Simulation summary

Stillinger-Weber (force field) predicts that Zn6S2Se3Te [Cm] has a volume of 23 Å³ per atom. CHGNet 0.3.0 (machine-learned potential) predicts that CoFeNbSi [F-43m] (+3% uniaxial strain along [110]) has a volume of 13 Å³ per atom. r2SCAN meta-GGA predicts that potassium tantalate [Pm-3m] (-3% uniaxial strain along [111]) has a volume of 13 Å³ per atom. Experiment gives unstrained KTaO3 (Pm-3m) a volume of 12.69 Å³/atom (298 K, diffraction). LAK predicts that spinel FeCr2S4 [Fd-3m] (at 5 GPa) has a volume of 18 Å³ per atom. Experimentally, FeCr2S4 (Fd-3m) at ambient pressure has a volume of 17.83 Å³/atom (diffraction).